Task: estimate the r²SCAN result for the calcium nickel tin nitride CaNiSnN2 (R3m).
Answer: volume 14 A^3/atom

Q: What does r²SCAN+U give for the nickel aluminum tantalum oxide NiAlTaO6 (P-31c)?
A: The volume is 9 A^3/atom.

Q: What does r²SCAN give for the calcium silver oxide CaAg4O3 (P-1)?
A: The volume is 17 A^3/atom.

Q: What does r²SCAN give for the Mg-Nb-W compound Mg2Nb3W5 (P4/nmm)?
A: The volume is 18 A^3/atom.

Task: estimate the r²SCAN result for AuMoN (P3m1).
Answer: volume 13 A^3/atom

Q: What does r²SCAN give for the palladium silicide PdSi3 (Cmce)?
A: The volume is 15 A^3/atom.

Task: estimate the r²SCAN result for Y5C (C2/m).
Answer: volume 29 A^3/atom

Task: estimate the r²SCAN result for β-Lu2Si2O7.
Answer: volume 13 A^3/atom
Experiment gives it a volume of 12.51 Å³/atom (293 K, diffraction).

Task: estimate the r²SCAN result for the tantalum silicide Ta7Si (P63/mmc).
Answer: volume 18 A^3/atom

Task: estimate the r²SCAN result for the Cr-In compound Cr3In (Immm).
Answer: volume 16 A^3/atom

Q: What does r²SCAN give for the iron aluminum silicide Fe2Al2Si3 (C2/m)?
A: The volume is 14 A^3/atom.

Q: What does r²SCAN+rVV10 give for GaSn2O3(BO3) (Pc)?
A: The volume is 12 A^3/atom.

Task: estimate the r²SCAN+rVV10 result for the Fe-Rh-Bi compound FeRh3Bi12 (R-3).
Answer: volume 28 A^3/atom

Task: estimate the r²SCAN result for the lithium bismuth oxide Li5BiO (P212121).
Answer: volume 15 A^3/atom

Q: What does r²SCAN give for the Fe-Pt-Al compound Fe2Pt5Al (P4/mmm)?
A: The volume is 14 A^3/atom.

Task: estimate the r²SCAN result for Ba2CuO2(BO3) (C2/m).
Answer: volume 16 A^3/atom

Task: estimate the r²SCAN result for AlBN2 (P21).
Answer: volume 9 A^3/atom

Q: What does r²SCAN+rVV10 give for CoGeNS2 (P21)?
A: The volume is 17 A^3/atom.

Task: estimate the r²SCAN result for RbPO3 (Cmcm).
Answer: volume 16 A^3/atom
Experiment gives RbPO3 (P21/c) a volume of 16.50 Å³/atom (diffraction).

Task: estimate the r²SCAN result for the tantalum carbide Ta7C (C2/m).
Answer: volume 17 A^3/atom

Q: What does r²SCAN give for the lithium manganese germanide Li2MnGe (I4/mmm)?
A: The volume is 15 A^3/atom.

Q: What does r²SCAN give for Mg2InO4 (Cm)?
A: The volume is 11 A^3/atom.

Q: What does r²SCAN give for ilmenite-type CaPbO3?
A: The volume is 14 A^3/atom.

Task: estimate the r²SCAN result for Ca4ScAsS4 (P4/nmm).
Answer: volume 23 A^3/atom